{"formula": "VTaLi2O6", "sg": "R3", "xc": "CHGNet 0.3.0+D3(BJ) (machine-learned potential)", "atomic volume [A^3/atom]": 10.4}
{"formula": "RuPd5Ge3", "sg": "Amm2", "xc": "PBEsol", "E_f [eV per atom]": -0.45}
{"formula": "gamma-zirconium monohydride", "sg": "P4_2/mmc", "xc": "PBE", "crystallographic density Dx [g/cc]": 5.884, "mean distance to the closest neighbouring atom [Å]": 2.041, "unit cell dimension a [Å]": 3.223, "lattice constant c [Å]": 5.011, "average Zr-site bond length (4 nearest neighbors) [Å]": 2.041, "measured": "a = 3.243, c = 4.948 Å (diffraction)"}
{"formula": "B2NAs", "sg": "P-4m2", "case": "under uniaxial strain of -1% in the [001] direction", "xc": "rVV10", "atomic volume [A^3/atom]": 9.9}
{"formula": "C15 PbAu2", "case": "under biaxial strain of +3.6% in the (110) plane, other dimensions fixed", "xc": "LDA", "remark": "without LO-TO splitting", "top zone-centre optical mode [cm-1]": 180}
{"formula": "AlNb6Sb", "sg": "Pm-3", "xc": "LAK", "E_f [eV per atom]": -0.29}
{"formula": "ordered MoS1.5Se0.5", "sg": "Imm2", "case": "under biaxial strain of +3% in the (001) plane, other dimensions fixed", "xc": "PBE+D3(BJ)", "mean distance to the closest neighbouring atom [Å]": 2.422, "min. S–1NN distance [Å]": 2.389, "longest S–X distance (X = first-shell neighbor) [Å]": 2.427}
{"formula": "Sn4S2SeTe", "sg": "C2/m", "xc": "r2SCAN", "atomic volume [A^3/atom]": 27.0}
{"formula": "NbZrN2", "sg": "P3m1", "xc": "WC", "theoretical band gap [eV]": 0.00}
{"formula": "tetragonal zirconium oxysulfide", "sg": "P4/nmm", "xc": "LDA", "lowest ω_opt(Γ) (< 0 if imaginary) [cm-1]": 175.5}
{"formula": "AlAg2Co", "sg": "P3m1", "case": "+1.5% [11-20] uniaxial strain, lateral dimensions fixed", "xc": "PET-OMat-S (machine-learned potential)", "strain-induced change in total energy [meV atom⁻¹]": 1.592, "axial stress under uniaxial loading (tensile positive) [GPa]": 2.112}
{"formula": "ZrSSe", "sg": "P3m1", "xc": "LDA", "VRH shear modulus G [GPa]": 28.24, "VRH Young's modulus [GPa]": 68.78, "elastic constant C11 [GPa]": 135.3, "elastic constant C12 [GPa]": 28.15, "elastic constant C13 [GPa]": 10.10}
{"formula": "NiPdGe2", "sg": "Pmn2_1", "case": "under uniaxial strain of +0.5% in the [100] direction", "xc": "PET-MAD-S 1.6 (machine-learned potential)", "strain-induced change in total energy [meV atom⁻¹]": 0.079, "axial stress under uniaxial loading (tensile positive) [GPa]": 0.345}
{"formula": "ordered Sn0.25Ge0.75Te", "sg": "C2/m", "case": "under uniaxial strain of +1.6% in the [001] direction", "xc": "PBEsol", "longest Ge–X distance (X = first-shell neighbor) [Å]": 3.030, "⟨ε⊥⟩ [%]": -0.574}
{"formula": "ZnMgNI", "sg": "R3m", "xc": "HSE06+D3(BJ)", "theoretical band gap [eV]": 0.21}
{"formula": "MgBaS2", "sg": "R-3m", "xc": "MACE-MPA-0 (machine-learned potential)", "atomic volume [A^3/atom]": 25.3}
{"formula": "GeSi4C5", "sg": "R3m", "case": "at 1.5 GPa", "xc": "rev-vdW-DF2", "unit cell dimension a [Å]": 2.933, "lattice constant c [Å]": 46.58, "crystallographic density Dx [g/cc]": 3.518, "mean distance to the closest neighbouring atom [Å]": 1.781, "min. Si–1NN distance [Å]": 1.812, "longest Si–X distance (X = first-shell neighbor) [Å]": 2.389}
{"formula": "FeVO4", "sg": "Cmmm", "xc": "PBE", "net magnetic moment μ [μB per atom]": 0.25}
{"formula": "NiCoFe2", "sg": "Pmmm", "case": "+3% (100) biaxial strain", "xc": "EAM (force field)", "atomic volume [A^3/atom]": 11.9}
{"formula": "ZnSnO3 (zinc metastannate)", "sg": "R-3", "case": "lattice parameters set to ZnGeO3 values", "xc": "PBEsol", "compression modulus [GPa]": 311}
{"formula": "Ti4NbZr3Si8", "sg": "Pmm2", "case": "+1.6% (001) biaxial strain", "xc": "PBE", "unit cell dimension a [Å]": 3.798, "cell length b [Å]": 7.763, "lattice constant c [Å]": 8.823, "crystallographic density Dx [g/cc]": 4.996, "mean distance to the closest neighbouring atom [Å]": 2.687, "min. Zr–1NN distance [Å]": 2.759}
{"formula": "KTaO3 (potassium tantalum oxide)", "sg": "Pm-3m", "xc": "PBE", "remark": "doubtful", "hole conductivity effective mass (directional harmonic mean) [m_0]": 1.531}
{"formula": "Ge3C", "sg": "R3m", "xc": "GFN1-xTB (tight binding)", "remark": "without LO-TO splitting", "top zone-centre optical mode [cm-1]": 509}
{"formula": "CsCl-type ruthenium aluminide", "case": "under uniaxial strain of +1.2% in the [110] direction", "xc": "PET-MAD-S 1.6 (machine-learned potential)", "strain-induced change in total energy [meV atom⁻¹]": 1.566, "axial stress under uniaxial loading (tensile positive) [GPa]": 3.253}
{"formula": "HgNaP", "sg": "P6_3mc", "xc": "PBE+D3(BJ)", "remark": "doubtful: it includes the strain energy of another functional's geometry", "E_f [eV per atom]": -0.18}
{"formula": "AlGaSe3", "sg": "R-3", "xc": "PBEsol", "crystallographic density Dx [g/cc]": 5.316, "mean distance to the closest neighbouring atom [Å]": 2.515, "unit cell dimension a [Å]": 6.440, "lattice constant c [Å]": 17.41, "average Se-site bond length (4 nearest neighbors) [Å]": 2.579}
{"formula": "GeSi2C2Sn", "sg": "Imm2", "xc": "PBEsol", "longest Ge–X distance (X = first-shell neighbor) [Å]": 2.451}
{"formula": "B1 hafnium monocarbide", "xc": "PBEsol", "atomic volume [A^3/atom]": 12.3}
{"formula": "Ge2ZrTiO8", "sg": "P-42m", "xc": "r2SCAN", "theoretical band gap [eV]": 1.89}
{"formula": "WPb2", "sg": "P6222", "case": "at 0.5 GPa", "xc": "PBE", "atomic volume [A^3/atom]": 22.7}
{"formula": "TaYBr7Cl", "sg": "P1", "xc": "optB88-vdW", "E_f [eV per atom]": -1.76}
{"formula": "Na2NI", "sg": "P-6m2", "xc": "rev-vdW-DF2", "electronic density of states near the Fermi level (within about 0.2 eV) [states/eV per atom]": 0.318}